Calculated properties

When InSe (P-6m2) is measured, the optical gap is 1.9 eV (film, 2 layers, 300 K, photoluminescence).
Task: estimate the DFT (LDA) result for a freestanding sheet of epsilon-indium monoselenide (number of layers: 2).
Answer: calculated direct gap Eg,dir 1.082 eV

Task: estimate the PBE+D3(BJ) result for VSSe (P63mc).
Answer: D(E) averaged from about 0.2 eV below to about 0.2 eV above EF 0.785 states/eV per atom

Task: estimate the AM05 result for Mg3ZnSSeTe2 (Pm).
Answer: directionally averaged hole effective mass (harmonic mean) 0.640 mₑ and mixing enthalpy with respect to Pm Mg4SSeTe2 and Pm Zn4SSeTe2 26.03 meV/atom

Q: What does PET-MAD-S 1.6 (machine-learned potential) give for WMo6 (C2/m) (remark: without LO-TO splitting)?
A: The ω_max(Γ) is 215 cm⁻¹.

Q: What does DFT-PBEsol give for Sn2SiGe3 (P3m1) (remark: without LO-TO splitting)?
A: The ω_max(Γ) is 372 cm⁻¹.

Experimentally, Ta2O5 (phase not stated) has an electron affinity of 3.3 eV.
Task: estimate the DFT-PBE result for the (010) surface of Ta2O5 (Pmmn) (19.7 Å film).
Answer: CBM depth below vacuum 4.57 eV

Q: What does vdW-DF give for a freestanding sheet of brucite-type H2FeO2 (1L) (remark: doubtful)?
A: The CBM depth below vacuum is 1.46 eV.

Q: What does DFT (LDA) give for LiAg7 (Fm-3m)?
A: The D(E) averaged from about 0.4 eV below to about 0.4 eV above EF is 0.290 states/eV per atom.

Task: estimate the PET-MAD-S 1.6 (machine-learned potential) result for the (111) facet of LuGa3 (Pm-3m) (7.2-Å-thick slab).
Answer: surface energy σ 1.13 J/m2

As measured, AuCu (P4/mmm) has a volume of 14.39 Å³/atom (diffraction).
Q: What does DFT (r2SCAN) give for AuCu (P-6m2)?
A: The average volume per atom is 14.9 A^3/atom.

Task: estimate the PET-OMat-S (machine-learned potential) result for the (10-10) facet of L11 CoPt (5.4-Å-thick slab).
Answer: surface energy σ 2.13 J/m2

Q: What does DFT-PBE give for the (110) facet of Heusler Ru2FeSn (6.5-Å-thick slab)?
A: The WF is 4.35 eV.

Task: estimate the DFT-PBEsol result for MgCd4SSe4 (Imm2).
Answer: cell length a 4.257 Å, b 4.260 Å, unit-cell edge length c 29.81 Å, D_calc 5.048 g cm⁻³, mean nearest-neighbour distance 2.584 Å and minimum interatomic distance 2.471 Å

Task: estimate the DFT (LDA) result for Mn on a lattice site in hcp aluminum (P6_3/mmc) (1 out of 48).
Answer: D(E) averaged from about 0.4 eV below to about 0.4 eV above EF 0.432 states/eV per atom, electron spin polarization in an energy window around EF -4.12 %, cell spin magnetic moment 1.935 μB and maximum site-projected spin moment 2.038 μB

Task: estimate the PBE+D3(BJ) result for the (0001) facet of β-silicon nitride (4.4-Å-thick slab).
Answer: ionization potential 5.80 eV

In the lab, ScNbO4 (monoclinic wolframite-type, P2/c) shows a band gap of 4.8 eV (powder, UV-vis diffuse reflectance).
Task: estimate the DFT (r2SCAN) result for scandium niobate (I4_1/a).
Answer: calculated electronic band gap 3.73 eV